Calculated properties

PBE run on Cu2GaAlO4 [P-3m1], +1.2% biaxial strain in the (0001) plane finished: computed smallest direct gap = 2.053 eV
PBE run on tetragonal cadmium gallium telluride [I4̄], on the lattice of CdIn2Te4 (remark: without LO-TO splitting) finished: highest optical phonon frequency at Γ = 184 cm⁻¹ [measured: unstrained CdGa2Te4 (I-4): highest zone-centre phonon 234 cm⁻¹ (Raman scattering)]
LDA run on monoclinic CGeSi₁₀ [Cm] (remark: doubtful: it includes the strain energy of another functional's geometry) finished: formation energy = 0.2 eV per atom
vdW-DF-C09 run on orthorhombic ordered W₀.₅Mo₀.₅O₃ [Cmm2] (remark: doubtful) finished: hole effective mass (harmonic mean over directions) = 1.728 m₀
SCAN run on hexagonal NiPd [P6̄m2], -0.75% biaxial strain in the (10-10) plane finished: mean density of states in a window of roughly ±0.2 eV centred on EF = 1.101 states/eV per atom, mean Fermi speed = 2.823 10⁵ m/s, spin polarisation near the Fermi level = -76.12 %, largest on-site spin moment = 0.988 μB
PBE run on tetragonal PtCoFeTi [P4mm], +3% uniaxial strain along [110] finished: lattice parameter along the a axis = 3.186 Å, cell length c = 5.453 Å, ρ = 10.73 g/cm3, mean nearest-neighbor separation = 2.514 Å, d_min(Ti–first shell) = 2.514 Å, maximum distance from Ti to its first-shell neighbors = 2.704 Å
PBEsol run on Ga3AlN2As2 [Cmm2] finished: mean density of states in a window of roughly ±0.2 eV centred on EF = 0.143 states/eV per atom
LAK run on tetragonal ordered Sn₀.₅Si₀.₅O₂ [P4̄2₁m], on the lattice of SnGeO4 finished: average electron effective mass = 0.25 m₀
r2SCAN run on ZrSSe, two-dimensional structure finished: CBM depth below vacuum = 5.3 eV
PBEsol run on monoclinic aluminium tantalate [C2/m], -1% biaxial strain in the (001) plane finished: maximum distance from Ta to its first-shell neighbors = 2.274 Å, strain along the (001) plane normal = 0.598 %
HSE06@PBE run on monoclinic AlGaIn₄P₆ [Pm] finished: computed smallest direct gap = 1.544 eV
r2SCAN run on Ruddlesden–Popper Ir₂Sr₃O₇ [Ccce], -1% uniaxial strain along [100] finished: lattice parameter along the a axis = 5.447 Å, lattice parameter b = 20.99 Å, cell length c = 5.535 Å, ρ = 7.970 g/cm3, mean nearest-neighbor separation = 2.117 Å, d_min(O–first shell) = 1.995 Å [measured: Ir2Sr3O7 (Ccce): a = 5.522 Å (diffraction, on the paper's own axes)]
PBE+D3(BJ) run on cubic caesium magnesium fluoride [Pm3̄m], on the lattice of RbMgF3 (remark: doubtful) finished: hole effective mass (harmonic mean over directions) = 1.161 m₀
PET-OMAD-S+D3(BJ) (machine-learned potential) run on Ga2TeSe [P-6m2], +1% uniaxial strain along [11-20] finished: elastic strain energy = 0.559 meV/atom, applied uniaxial stress (σ > 0 for tension) = 0.698 GPa
r2SCAN run on CuO, sheet finished: mean density of states in a window of roughly ±0.4 eV centred on EF = 0.447 states/eV per atom
PBEsol run on NaCl-type scandium monosulphide, +1% biaxial strain in the (001) plane (remark: without LO-TO splitting) finished: highest optical phonon frequency at Γ = 332 cm⁻¹
HSE06@PBE run on rhombohedral SnMg₂GeO₆ [R3], +2.25% shear strain between [1-100] and [0001] finished: computed smallest direct gap = 5.263 eV
CHGNet 0.3.0 (machine-learned potential) run on trigonal ordered In₀.₅Ga₀.₅Sb [P3m1], -1% biaxial strain in the (0001) plane (remark: without LO-TO splitting) finished: highest optical phonon frequency at Γ = 145 cm⁻¹
MACE-MPA-0 (machine-learned potential) run on trigonal In₂BiLuO₆ [P3̄m1] finished: formation energy = -2.1 eV per atom
PBE run on trigonal PbSi₃C₄ [P3m1] finished: single-crystal elastic constant C33 = 428.6 GPa, single-crystal elastic constant C44 = 97.32 GPa
SevenNet-l3i5 (machine-learned potential) run on triclinic NbLiOH₃ [P1̄] finished: formation energy = -0.6 eV per atom
WC run on rutile-type nickel difluoride finished: largest on-site spin moment = 1.629 μB [measured: ordered moment 2 μB (tetragonal, for Ni, 23 K)]
PBE+D3(BJ) run on hexagonal Na₃Cl₂Br [P6̄m2], +3% biaxial strain in the (0001) plane finished: computed E_gap = 4.0 eV
r2SCAN run on rhombohedral V₃Li₂SbO₈ [R3̄m] finished: computed band gap on the k-point mesh, which may exceed the true gap (0 if below 0.1 eV) = 0.74 eV